* KPt2S3 [R-3m]: DFT (PBE) volume 24.1 Å³/atom; vs measured: volume 22.63 Å³/atom (diffraction)
* Na4CoO4 [P-1]: DFT (PBE) formation energy -1.31 eV/atom
* cubic RbTlZn2F6 [No. 225]: HSEsol net magnetic moment 0.00 μB/atom
* BeB2 [F-43m]: DFT (r2SCAN) density 2.55 g/cm³, energy above competing phases 97 meV/atom, cohesive energy 5.40 eV/atom; vs measured: BeB2 (phase not stated): density 2.42 g/cm³ (pycnometry)
* NaBa2VO4(O2) [I4/mcm]: DFT (r2SCAN) formation energy -2.50 eV/atom
* orthorhombic Ti6AlGe [No. 38]: DFT (r2SCAN) net magnetic moment 0.00 μB/atom
* hexagonal ErPdSb [No. 186]: r2SCAN+rVV10 volume 21.8 Å³/atom
* monoclinic In3AlH2Te4 [No. 10]: DFT (r2SCAN) density 4.90 g/cm³, energy above competing phases 60 meV/atom, cohesive energy 2.79 eV/atom
* cubic La2CoAlO6 [No. 225]: r2SCAN+U shear modulus 140 GPa, Young's modulus 346 GPa
* LiLuF4 [I41/a]: hybrid DFT (HSE06) volume 11.6 Å³/atom
* orthorhombic MnCoB8 [No. 18]: DFT (r2SCAN) largest atomic moment 1.17 μB, magnetisation 0.40 T, size of the spin polarisation at Fermi level 56 %, lead of parallel spins over the best other order 15 meV per magnetic atom
* trigonal CrHfTaO6 [No. 149]: DFT (PBE) largest atomic moment 2.32 μB, magnetisation 0.00 T, lead of parallel spins over the best other order -3.6 meV per magnetic atom
* tetragonal CoNiH2 [No. 123]: DFT (r2SCAN) net magnetic moment 0.00 μB/atom
* Sr2GeReO6 [Fm-3m]: DFT (r2SCAN) formation energy -2.33 eV/atom
* monoclinic Sr2TmNbO6 [No. 14]: DFT (PBE) volume 14.1 Å³/atom
* orthorhombic EuZrS3 [No. 62]: DFT (r2SCAN) largest atomic moment 6.72 μB, magnetisation 0.00 T, lead of parallel spins over the best other order -6 meV per magnetic atom
* cubic Cs2YInCl6 [No. 225]: hybrid DFT (HSE06) calculated least direct gap 3.96 eV
* trigonal LiGaS2 [No. 152]: vdW-DF3-opt2 density 3.01 g/cm³, energy above competing phases 82 meV/atom; vs measured: LiGaS2 (Pna21): density 2.94 g/cm³ (calculated X-ray density)
* cubic K2SiF6 [Fm-3m]: DFT (PBE) density 2.57 g/cm³, energy above competing phases -69 meV/atom, cohesive energy 4.62 eV/atom; vs measured: density 2.665 g/cm³ (hieratite)
* KBe2AsSe [I4mm]: rev-vdW-DF2 net magnetic moment 0.00 μB/atom
* tetragonal Bi2OS2 [No. 129]: hybrid DFT (HSE06) calculated least direct gap 1.31 eV; vs measured: optical gap 0.99 eV (from a Tauc plot that assumes a direct transition, at an unstated temperature, by diffuse reflectance, on a powder)
* monoclinic Li2MnCl4 [No. 12]: r2SCAN+rVV10 density 2.59 g/cm³, cohesive energy 3.61 eV/atom
* orthorhombic NaFeSe2 [No. 33]: DFT (r2SCAN) density 3.72 g/cm³, energy above competing phases 23 meV/atom, cohesive energy 3.47 eV/atom
* Sr3Cr4O7 [I4/mmm]: r2SCAN+U calculated band gap 0.00 eV
* hexagonal HoGaAl [No. 187]: DFT (r2SCAN) density 7.20 g/cm³, energy above competing phases 19 meV/atom, states at Fermi level 0.34 per eV per atom
* monoclinic Cs2Sn2Se5 [No. 5]: hybrid DFT (HSE06) calculated least direct gap 2.21 eV
* orthorhombic RbTaMoO6 [No. 46]: DFT (r2SCAN) formation energy -2.59 eV/atom
* PrCo4B3 [P4/nbm]: DFT (PBE) formation energy -0.23 eV/atom
* Pb(OH)I [C2/m]: DFT (r2SCAN) density 6.55 g/cm³, energy above competing phases -30 meV/atom, cohesive energy 3.36 eV/atom; vs measured: Pb(OH)I (orthorhombic): density 6.83 g/cm³ (293 K)
* rhombohedral Mg5PdO4 [No. 166]: DFT (PBE) bulk modulus 128 GPa
* orthorhombic AlHS2 [No. 36]: r2SCAN+rVV10 net magnetic moment 0.00 μB/atom
* LiLa2VO6 [C2]: DFT (r2SCAN) net magnetic moment 0.00 μB/atom